Ga<sub>6</sub>P<sub>4</sub>SbAs (Pm, #6), -3.6% (001) biaxial strain by revPBE (remark: doubtful: the gap is so narrow that the bands may be inverted) -> mean electron mass 0.24 electron masses
GeSn<sub>3</sub>O<sub>4</sub>, ultrathin sheet by HSE06@PBE -> ionization potential 6.1 eV
CsSr2AsCl2 (P-6m2), +2.25% shear strain between [0001] and [1-100] by r2SCAN -> calculated smallest direct gap 0.758 eV
MgZnSiO<sub>4</sub> (I2<sub>1</sub>2<sub>1</sub>2<sub>1</sub>, #24) by HSE06@PBE -> calculated smallest direct gap 5.406 eV
Ta4HfNbC2N4 (P3m1) by BLYP -> density of states within about 0.4 eV of the Fermi level 0.454 states/eV per atom
Nb2CN (R-3m), -0.8% uniaxial strain along [0001] by PBEsol -> volume 11 Å³ per atom
MgZnO<sub>2</sub> (Pmn2<sub>1</sub>, #31) by rigid-ion Morse (force field) -> volume 12 Å³ per atom
bronze-phase TiO<sub>2</sub>, +3.6% [001] uniaxial strain by HSE06 -> calculated smallest direct gap 4.411 eV [experimental value: unstrained TiO2 (anatase, I41/amd): smallest direct gap 3.98 eV (experiment quoted from earlier work)]
B2 CoTi by r2SCAN -> bulk modulus 160 GPa [experimental value: bulk modulus 154 GPa]
Ti2N2O (Cmc21) by PBE (remark: without LO-TO splitting) -> top optical phonon 847 cm⁻¹
ZnCuIn4O8 (F-43m) by PBE -> density 6.462 g/cm³, mean distance to the nearest neighbour 2.095 Å, lattice constant a 9.029 Å, mean distance from the Cu site to its 4 nearest neighbours 2.050 Å
PbSiCSn (P3m1, #156) by optB88-vdW (remark: doubtful: it includes the strain energy of another functional's geometry) -> energy of formation 0.5 eV per atom
ScYAl<sub>2</sub>O<sub>6</sub> (P-3m1, #164), at 5 GPa by PBE -> lattice constant a 3.329 Å, lattice constant c 11.48 Å, density 4.275 g/cm³, mean distance to the nearest neighbour 1.923 Å, shortest distance from O to its first shell of neighbours 1.834 Å, longest distance from O to its first shell of neighbours 1.922 Å
Y2CaSe4 (Fd-3m) by PBEsol -> lowest optical phonon at the zone centre (negative if imaginary) 41.95 cm⁻¹
Li<sub>3</sub>Ag<sub>3</sub>Cl<sub>5</sub>Br (P3m1, #156) by LDA -> energy of formation -1.3 eV per atom
SnO<sub>2</sub> (P6<sub>2</sub>22, #180) by r2SCAN+D3(BJ) -> mean electron mass 0.37 electron masses [experimental value: SnO2 (rutile, P42/mnm): electron mass 0.24 m_e]
LiPdGaF<sub>6</sub> (P-31c, #163), +1% (0001) biaxial strain by PBEsol -> density of states within about 0.4 eV of the Fermi level 0.556 states/eV per atom, energy relative to the unstrained cell 0.519 meV/atom, mean in-plane stress, positive in tension 1.055 GPa
PtPdNi<sub>2</sub>Si<sub>4</sub> (Pm, #6), +1.6% (001) biaxial strain by PBEsol -> longest distance from Ni to its first shell of neighbours 2.842 Å, strain normal to the (001) plane -1.572 %
CaI<sub>2</sub>, ultrathin sheet by PBE -> mean in-plane Young's modulus of the sheet 18.32 N/m
Ge3Sn3N8 (Pm), -1% uniaxial strain along [001] by PET-OMat-S (machine-learned potential) -> volume 15 Å³ per atom
In<sub>4</sub>AsN<sub>3</sub> (P-43m, #215), -1.5% [001] uniaxial strain by PBE -> energy relative to the unstrained cell 0.843 meV/atom, uniaxial stress, positive in tension -0.941 GPa
NaBH<sub>8</sub>O<sub>7</sub> (P-1, #2), +1% (001) biaxial strain by MACE-MPA-0+D3(BJ) (machine-learned potential) -> volume 9 Å³ per atom [experimental value: unstrained NaBH8O7 (P-1): volume 8.69 Å³/atom (diffraction)]
WMoS2Te2 (P-6m2), -0.8% biaxial strain in the (10-10) plane by LDA -> volume 20 Å³ per atom
ScPb<sub>2</sub>TaO<sub>6</sub> (C2/m, #12) by r2SCAN -> mean electron mass 0.32 electron masses
Pb<sub>2</sub>GeSiO<sub>8</sub> (I-4, #82) by PBEsol -> volume 11 Å³ per atom
TiCl<sub>3</sub>, ultrathin sheet by r2SCAN+rVV10 -> largest spin moment on one atom 0.884 μB
LaBi<sub>2</sub>FeO<sub>6</sub> (R3, #146) by PBEsol -> lattice constant a 5.910 Å, lattice constant c 14.57 Å, density 8.011 g/cm³, mean distance to the nearest neighbour 2.140 Å
Fe<sub>3</sub>PtB<sub>4</sub> (Imm2, #44), keeping the Fe<sub>3</sub>NiB<sub>4</sub> lattice by PBE -> density of states within about 0.2 eV of the Fermi level 0.503 states/eV per atom, spin polarisation near the Fermi level -56.40 %, largest spin moment on one atom 1.247 μB
wurtzite MgTe, ε<sub>biax</sub> = +2% in the (0001) plane, all other strains zero by PBE0@PBE -> calculated smallest direct gap 3.567 eV [experimental value: unstrained MgTe (β, wurtzite, P63mc): band gap 3.49 eV (direct)]
YSn3 (Fm-3m) by PET-OMat-S (machine-learned potential) -> volume 28 Å³ per atom
In<sub>4</sub>Ga<sub>3</sub>AlN<sub>8</sub> (P3m1, #156), -1% (11-20) biaxial strain by r2SCAN -> strain normal to the (11-20) plane 0.842 %
Ta<sub>3</sub>Mo (P4/mmm, #123), -2.25% (001) biaxial strain by LDA (remark: without LO-TO splitting) -> top optical phonon 216 cm⁻¹